First-principles data

formula, space group, system, method, remark, result, lab value
Re2N, "P63/mmc, hexagonal", species: O2, r2SCAN, -, exothermicity of the O2 uptake reaction 4.80 eV per molecule; gravimetric O2 uptake in the first step 16.6 %, -
Y3Si6N11, "P4bm, tetragonal", "wavelength: 193, thickness: 2000, diameter: 50, bias: 3, gap: HSE06, bands: semilocal, electron mobility: 20", a device simulation on DFT inputs, with an input set by hand, electron mobility (μ_e) in the PD 20.0 cm2/V·s, -
CdZnSeS, "R3m, rhombohedral", -, r2SCAN+rVV10, -, "BTE-calculated LTC along the a axis at 300 K using r2SCAN 5.13 W/m·K; lattice thermal cond. κ_latt ∥ b (T = 300 K, r2SCAN, Boltzmann eq.) 5.13 W/m·K; c-axis κ_lat at 300 K from first-principles Boltzmann transport (r²SCAN) 5.58 W/m·K; phonon mean-free-path at a normalised accumulated thermal conductivity of 0.5 at 300 K (Peierls–Boltzmann equation, r²SCAN) 90.1 nm; average lattice thermal conductivity κ_L at 300 K without isotope scattering (Boltzmann transport equation, r2SCAN) 5.38 W/m·K; 4-phonon to total scattering rate ratio for heat-carrying modes (phonon BTE, r2SCAN, 300 K) 23.2 %", -
Ag5SbS4, Cmc21, -, r2SCAN+rVV10, -, V/N 20.6 Å³/atom, volume = 20.87 Å³/atom (diffraction)
ZnAlPSe, Pmn21, -, r2SCAN+rVV10, -, V/N 21.3 Å³/atom, -
Cu2Al2TeSe3, C2, -, r2SCANh, -, magnetic moment per atom 0.00 Bohr magnetons per atom, -
Zr2TaGe2, P4/mbm, -, r2SCAN, -, ρ_calc 9.20 g/cc; decomposition energy (negative if stable) 19 meV/atom; cohesive energy (E_coh) 6.21 eV/atom; density of states at the Fermi level 0.35 per eV per atom, -
calcite lutetium borate, "R-3c, rhombohedral", "gap: HSE06, wavelength: 470, thickness: 500", "r2SCAN with independent particles and HSE06's gap, at long wavelengths", -, static refractive index in the independent-particle approximation 1.777; zero-frequency birefringence at the independent-particle level 0.054, -
CaCu5Ga7, "Imm2, orthorhombic", -, r2SCAN, -, V/N 14.8 Å³/atom, -
LaHTe, "P-6m2, hexagonal", -, r2SCAN, -, V/N 23.1 Å³/atom, -
lead metastannate, "R-3, rhombohedral", -, Boltzmann equation in r2SCAN+rVV10, -, "proportion of κ_L due to wave-like phonon tunnelling at 300 K (Boltzmann equation, r2SCAN) 2.28 %; κ_ph anisotropy ratio (max/min, 300 K, r2SCAN-BTE) 6.35; lattice thermal conductivity along the least conductive direction at 300 K (BTE, r2SCAN) 1.87 W/m·K; mean ratio of phonon line width to phonon frequency at 300 K (DFT-BTE, r2SCAN) 1.29 %; BTE-calculated mean phonon thermal conductivity κ_ph at 300 K using the r²SCAN functional 8.54 W/m·K", -
Y2NiP2, "P63/mmc, hexagonal", "(10-13) surface plane, non-spin-polarized", r2SCAN, -, vacuum work function 3.84 eV, -